DFT results

We ran r²SCAN on calcite-type aluminium orthoborate and found that its B_0 is 227 GPa. Measurements on it find a bulk modulus of 207.2 GPa (synchrotron powder XRD in a diamond anvil cell at room temperature).